{"compound": "KCuTe", "space_group": "P63/mmc", "measured": "volume = 28.57 Å³/atom (diffraction)", "method": "r2SCAN+rVV10", "volume [Å³ per atom]": 27.9}
{"compound": "orthorhombic potassium rhodanide", "measured": "density = 1.89 g/cm³ (orthorhombic)", "method": "r2SCAN", "density [g/cm³]": 1.92, "energy above competing phases [meV/atom]": 34, "cohesive energy [eV/atom]": 4.58}
{"compound": "PbTlRh3Se2", "space_group": "R-3m", "method": "r2SCAN+rVV10", "shear modulus [GPa]": 50, "Young's modulus [GPa]": 129}
{"compound": "Cs2MnCl4", "space_group": "I4/mmm", "method": "r2SCAN+U+rVV10", "density [g/cm³]": 3.51, "energy above competing phases [meV/atom]": -3}
{"compound": "CrB-type YSi", "space_group": "Cmcm", "system": "(111) surface", "method": "r2SCAN", "surface energy [J/m²]": 1.16}
{"compound": "Ta32MgSr7O88", "space_group": "P312", "method": "r2SCAN", "density [g/cm³]": 7.80, "energy above competing phases [meV/atom]": 7, "cohesive energy [eV/atom]": 7.26}
{"compound": "Nb2Ti", "space_group": "Cmcm", "system": "dilute-limit Co incorporation", "method": "PBEsol", "heat of solution of Co [eV]": -0.65, "heat of solution of Co at saturation [eV]": 0.24, "change of volume by one atom of Co [Å³]": -8.0}
{"compound": "Bi4SnTe7", "space_group": "P-3m1", "method": "HSE06+D3", "net moment [μB per atom]": 0.00}
{"compound": "InGeO3(0001) surface", "space_group": "P-31m", "method": "r2SCAN+rVV10", "remark": "about 0.5 eV more on a face of like energy", "semilocal electron affinity [eV]": 4.50, "semilocal ionisation energy [eV]": 6.46}
{"compound": "OsNb15B16(0 1 0) surface", "space_group": "Cmm2", "method": "r2SCAN", "surface energy [J/m²]": 3.25}
{"compound": "HgCu2GeTeSe3(2 0 -1) surface", "space_group": "Cm", "method": "r2SCAN+rVV10", "surface energy [J/m²]": 0.53}
{"compound": "VSCl", "space_group": "C2/m", "method": "HSE06+D3", "remark": "the magnetic order is undecided", "net moment [μB per atom]": 0.67}
{"compound": "InSb3Te6", "space_group": "R-3m", "method": "r2SCAN+rVV10", "barrier to sliding [meV/Å²]": 2.09}
{"compound": "Tb3B2N4", "space_group": "Immm", "method": "r2SCAN", "bulk modulus [GPa]": 176}
{"compound": "Ag4Y5La", "space_group": "P4/mmm", "method": "r2SCAN", "net moment [μB per atom]": 0.00}
{"compound": "Ga32PbBa7O56", "space_group": "C2", "method": "HSE06", "calculated band gap [eV]": 4.27}
{"compound": "rock-salt tin(II) telluride(1 0 0) surface", "method": "r2SCAN", "ionization potential [eV]": 4.18}
{"compound": "Ta3W2", "space_group": "I4/mmm", "system": "(110) surface", "method": "r2SCAN", "remark": "on (110), next to Ta and W", "energy of H2's fragments side by side in r2SCAN [eV]": -2.10}
{"compound": "Y2O4(1 1 -1) surface", "space_group": "C2/m", "method": "r2SCAN", "semilocal ionisation energy [eV]": 5.86, "semilocal electron affinity [eV]": 1.50}
{"compound": "Bi2Ag2La", "space_group": "Cmcm", "method": "r2SCAN", "volume [Å³ per atom]": 26.4}
{"compound": "manganese pyroantimonate", "space_group": "Fd-3m", "method": "r2SCAN", "net moment [μB per atom]": 0.00}
{"compound": "Au2BaF8", "space_group": "I-4", "method": "HSE06", "calculated least direct gap [eV]": 4.79}
{"compound": "Co2ZrSi2", "space_group": "I4/mmm", "method": "r2SCAN", "mean energy of a set of vacancies [eV]": 2.23}
{"compound": "Mo2Mg4O9", "space_group": "P-3c1", "method": "r2SCAN, of the electrons alone, at long wavelengths", "birefringence": 0.191, "refractive index": 2.263}